Computed values

In experiments on FeB (Pnma), the volume is 8.23 Å³/atom (300 K, diffraction). According to vdW-DF2, FeB (space group Cmcm) has a mean atomic volume of 8.4 Å^3/atom.
At the BLYP level, MgBi2HfO6 (space group R3) (remark: doubtful: it includes the strain energy of another functional's geometry) shows an E_form of -2.20 eV per atom.
According to PBEsol, BaLaSi2 (space group Cmcm) has an electrical resistivity at 300 K of 58.0 μΩ cm.
At the r2SCAN+rVV10 level, AlPtSi (space group F-43m, cubic) (on the lattice of PtGaSi) shows a density of states N(E) averaged over approximately EF ± 0.2 eV of 0.311 states/eV per atom, a mean carrier speed at the Fermi energy of 9.775 10⁵ m/s, a free-carrier plasma energy averaged over all directions of 7.200 eV and a directionally averaged resistivity–mean free path product of 10.31 10⁻¹⁶ Ω m².
According to PET-OMat-S (machine-learned potential), Nb4RuAlC2 (space group P-6m2) has a mean atomic volume of 14.5 Å^3/atom.
At the r²SCAN level, ordered In0.75Al0.25Bi (space group P-43m, cubic) (remark: metallic, and in good metals electrons carry most of the heat; the lattice part leaves out scattering by electrons, so may be too high) shows a softest optical mode frequency at q = 0 (negative if unstable) of 23.61 cm-1, a mean phonon thermal conductivity κph at a temperature of 300 K of 7.070 W m⁻¹ K⁻¹ and a mean κ_lat of the monoisotopic crystal at room temperature of 7.073 W m⁻¹ K⁻¹.
According to r2SCAN+D3(BJ), HS2Sb (space group C2/m, monoclinic) has a shortest H–neighbor distance in the first coordination shell of 1.351 Å and a d_max from H to its first coordination shell of 1.351 Å.
According to PBEsol, Mg2Pb3 (space group R-3m, rhombohedral) (+3.6% shear strain between [0001] and [11-20]) has an average nearest-neighbour interatomic distance of 3.161 Å, a shortest Pb–neighbor distance in the first coordination shell of 3.144 Å and a d_max from Pb to its first coordination shell of 3.756 Å.
At the PET-OMat-S (machine-learned potential) level, Sr5MgS6 (space group C2/m) (-1.2% uniaxial strain along [010]) shows a softest optical mode frequency at q = 0 (negative if unstable) of 88.91 cm-1.
According to r2SCAN+D3(BJ), CsLiZnSe2 (space group I-4m2) (on the lattice of CsLiZnS2) has a calculated energy band gap of 3.00 eV.
At the LDA level, CdN2Si (space group I-42d, tetragonal) shows an E_form of -1.09 eV per atom.
In the lab, C (Fd-3m) shows a smallest direct gap of 7.06 eV (extrapolated to 0 K, by spectroscopic ellipsometry, on type IIa diamond, or 7.14 eV by another analysis of the spectra). According to HSEsol, C (space group Fd-3m, cubic) (-1.5% biaxial strain in the (110) plane) has a calculated lowest direct bandgap of 6.736 eV.